| Crystal | Symmetry | System | Functional | Remark | ω_max(Γ) [cm-1] | experiment |
|---|---|---|---|---|---|---|
| ordered Cd0.5Zn0.5S | P3m1, #156 | (0001) in-plane biaxial strain of -4.5% | r2SCAN | without LO-TO splitting | 365 | - |
| Ta3VS10 | P-4 | - | PET-MAD-S 1.6 (machine-learned potential) | without LO-TO splitting | 485 | - |
| SnSb | P4/mmm | -0.75% uniaxial strain along [110] | PBE | without LO-TO splitting | 104 | - |
| hexagonal diamond silicon | - | uniaxially strained by +2.4% along [1-100] | PBEsol | without LO-TO splitting | 499 | unstrained Si (4-layer polytype, P63/mmc): highest zone-centre phonon = 516 cm⁻¹ (powder, Raman at room temperature) |
| ordered Al0.5Ga0.5N | P4/mmm, #123 | - | PBEsol | without LO-TO splitting | 642 | - |
| β-GaS | P63/mmc | -2.25% biaxial strain in the (0001) plane | MACE-MPA-0+D3(BJ) (machine-learned potential) | without LO-TO splitting | 373 | unstrained GaS (hexagonal layered, P63/mmc): highest zone-centre phonon = 360 cm⁻¹ (300 K, Raman spectroscopy) |
| B2 IrLu | Pm-3m, #221 | - | r2SCAN | without LO-TO splitting | 138 | - |
| HgTe | P3221 | +1.5% biaxial strain in the (0001) plane | PBEsol | without LO-TO splitting | 166 | HgTe (zinc blende, F-43m): highest zone-centre phonon = 116 cm⁻¹ (film, 1.5 K, resonant Raman scattering) |
| AlZr | P4/mmm, #123 | - | r2SCAN | without LO-TO splitting | 285 | - |
| Bi3O6Sc | R3, #146 | - | MACE-MPA-0+D3(BJ) (machine-learned potential) | without LO-TO splitting | 552 | - |
| CoRh | Pm-3m, #221 | - | PBE | without LO-TO splitting | 185 | - |
| rocksalt cesium fluoride | Fm-3m, #225 | - | PBE | without LO-TO splitting | 103 | CsF (Fm-3m): highest zone-centre phonon = 127 cm⁻¹ (film, far-infrared transmission) |
| cesium telluride (Cs2Te) | Fm-3m, #225 | - | PBE | without LO-TO splitting | 67 | - |
| AsHLi4 | I41/a, #88 | - | PET-MAD-S 1.6 (machine-learned potential) | without LO-TO splitting | 940 | - |
| SnSi3 | P-4m2 | +2.25% uniaxial strain along [110], other dimensions held | GFN1-xTB (tight binding) | without LO-TO splitting | 435 | - |
| tin disulfide (SnS2) | - | freestanding sheet, strained +1.5% along both in-plane axes | r2SCAN | without LO-TO splitting | 351 | - |
| Ag3BrI2 | P-3m1, #164 | - | PBE | without LO-TO splitting | 107 | - |
| BiGaIn2O6 | R3, #146 | - | PBE | without LO-TO splitting | 576 | - |
| AlGa3InSb5 | Imm2, #44 | - | MACE-MPA-0 (machine-learned potential) | without LO-TO splitting | 287 | - |
| Al2InO6Sc | R3, #146 | (11-20) in-plane biaxial strain of -2% | PBEsol | without LO-TO splitting | 714 | - |
| layered hexagonal aluminum nitride | P63/mmc, #194 | (10-10) in-plane biaxial strain of +0.75% | r2SCAN | without LO-TO splitting | 705 | AlN (F-43m): highest zone-centre phonon = 646 cm⁻¹ (film, infrared spectroscopic ellipsometry) |
| ScB7N8 | Cm | - | PET-MAD-S 1.6+D3(BJ) (machine-learned potential) | without LO-TO splitting | 1531 | - |
| O6Pb2ScTa | Amm2, #38 | [001] axis strained by +1%, remaining dimensions unchanged | PBEsol | without LO-TO splitting | 738 | unstrained O6Pb2ScTa (Fm-3m): highest zone-centre phonon = 823 cm⁻¹ (single crystal, Raman scattering) |
| MoRu2Al | Fm-3m | - | PET-OMat-S (machine-learned potential) | without LO-TO splitting | 300 | - |